orthorhombic Th$_2$Se$_5$ (Pbcn) by DFT-r2SCAN → lattice constant a 8.025 Å, lattice constant b 10.729 Å, lattice constant c 8.034 Å; vs experimental value: a = 7.922, b = 10.716, c = 7.938 Å (diffraction, on the paper's own axes)
monoclinic Cu$_4$KAsS$_4$ (P2$_1$), r2SCAN-optimized structure by PBE0 → calculated least direct gap 2.98 eV